DFT results

MgZnPb (P6₃/mmc)
functional: DFT (LDA)
volume per atom: 21.0 Å3/atom

HfTaZr₂Ge₂ (P4mm)
functional: MS-B86bl
volume per atom: 18.7 Å3/atom

Ti2Nb4Mo8AlAg (C2/m), -1.6% uniaxial strain along [100]
functional: DFT (r2SCAN)
volume per atom: 16.1 Å3/atom

Ta₂Nb₂SiC₂ (R3m), R3m order with 29% unlike pairs
functional: DFT-PBEsol
volume per atom: 13.8 Å3/atom

TiTaCo (Fmmm), +3% biaxial strain in the (010) plane
functional: EAM (force field)
volume per atom: 16.0 Å3/atom

IrSiP (Pmn21), +1.5% biaxial strain in the (010) plane
functional: DFT (r2SCAN)
volume per atom: 15.5 Å3/atom

MnZn (P4/mmm)
functional: DFT (r2SCAN)
volume per atom: 14.3 Å3/atom
expt.: MnZn (Pm-3m): volume 14.47 Å³/atom (diffraction)

C₄H₁₂Br₆O₄Ta₂ (P1̄), at 1 GPa
functional: HSE06+D3(BJ)
volume per atom: 13.5 Å3/atom
expt.: C4H12Br6O4Ta2 (P-1) at ambient pressure: volume 14.38 Å³/atom (100 K, diffraction)

MnNiSi₄ (P4/mmm)
functional: DFT-PBEsol
volume per atom: 12.7 Å3/atom

LiMnAu4Zn2 (P4/mmm)
functional: PET-OMat-S (machine-learned potential)
remark: not the ground state
volume per atom: 16.0 Å3/atom

Al₃GaGe₄Se₄ (Pm)
functional: DFT (LDA)
volume per atom: 23.4 Å3/atom

Ni₃AuCu₂Sn₂ (Amm2), +2% uniaxial strain along [001]
functional: DFT-PBEsol
volume per atom: 14.0 Å3/atom